Formula; Symmetry; System; Functional; Average volume per atom [Å3/atom]; expt.
Pb2SiC; R3m, rhombohedral; -; r2SCAN; 21.8; -
Bi2Ba6K3SbO3; C2/m, monoclinic; -; r2SCAN; 31.2; -
EuGe2-type BaSi2; -; -0.75% biaxial strain parallel to (11-20); r2SCAN; 25.2; unstrained BaSi2 (P-3m1): volume = 25.20 Å³/atom (diffraction)
FeSrN2; Cmce, orthorhombic; +0.75% biaxial strain parallel to (100); PET-MAD-S 1.6 (machine-learned potential); 13.8; -
Co2TaMg; Fm-3m, cubic; -; r2SCAN; 13.5; -
AlMo5W3; Imm2; -; r2SCAN; 15.6; -
Pb2Sn2SeTe3; Cmmm, orthorhombic; -; MACE-MPA-0 (machine-learned potential); 32.9; -
Fe3MoB4; Pm, monoclinic; -; r2SCAN; 8.9; -